Calculated properties

Formula	Symmetry	System	Method	Result	observed
monoclinic W3ReS2Se6	No. 6	+1% biaxial strain in the (001) plane	PBE+D3(BJ)	longest S–X distance (X = first-shell neighbor) 2.426 angstrom; εzz (z normal to the (001) plane) -0.491 %	-
beta-BiI	C2/m	+3% uniaxial strain along [100], other dimensions held	HSE06@PBE	theoretical band gap 1.03 eV	unstrained BiI (C2/m): band gap 0.09 eV (ARPES)